Computed values

L10 PtMn, at 10 GPa, starting from the P4/mmm structure / PBE / net spin moment: 2.16 Bohr magnetons per atom
RbK₂FeF₅ (No. 127) / r2SCAN / net spin moment: 0.45 Bohr magnetons per atom
B2 ScAg (Pm-3m) / r2SCAN / elastic stiffness constant C44: 47.94 GPa / Poisson's ratio (Voigt–Reuss–Hill average): 0.336 / polycrystalline longitudinal elastic wave velocity vl: 4.582 km s⁻¹ / aggregate shear-wave velocity VS: 2.278 km s⁻¹ / θD from the mean sound velocity: 280.6 K
SnPt₃Se₈, 2D slab / PBEsol / hole eff. mass (directional harmonic avg.): 0.577 m0
CsTlP₂S₆ (No. 44), +1.2% equibiaxial strain in (100) / PBEsol / strain energy per atom: 0.530 meV per atom / average in-plane normal stress (+ tensile, − compressive): 0.324 GPa
CaLi₂ (No. 139) / AM05 / ΔHf: 0.00 eV atom⁻¹; vs experiment: CaLi2 (P63/mmc): formation enthalpy -8.701 kJ/mol (solution calorimetry in liquid Sn)
CdCl₂ (No. 166) / GLLB-SC / effective mass of electrons: 0.44 m0
PtPdSe₂S₂, 2D slab, uniaxial Δa/a0 = +1.5% at fixed transverse dimensions, with a the shortest lattice vector / MACE-MPA-0 (machine-learned potential) / strain energy per atom: 2.336 meV per atom / uniaxial stress (tension positive): 0.912 N/m
orthorhombic perovskite BaPbO₃, -1.5% uniaxial deformation along [100], cell otherwise fixed / LDA / strain energy per atom: 2.599 meV per atom / σ_uniaxial (tensile > 0): -3.320 GPa
ordered In₀.₇₅Ga₀.₂₅Se (No. 156), -2% equibiaxial strain in (0001) / PBE+D3(BJ) / theoretical electronic band gap: 0.74 eV
alpha-PbO2-type TiO₂, +2.4% biaxial strain parallel to (010), zero out-of-plane strain / PBEsol / mean nearest-neighbour (NN) spacing: 1.896 Å / shortest bond length from Ti to its first coordination sphere: 1.896 Å / longest Ti–neighbour distance in the first coordination sphere: 2.113 Å
6H-SiC (No. 186), initial structure: P63mc, variant 2 / LDA / theoretical direct gap Eg,dir: 3.084 eV; vs experiment: SiC (cubic, F-43m): smallest direct gap 6.0 eV (300 K)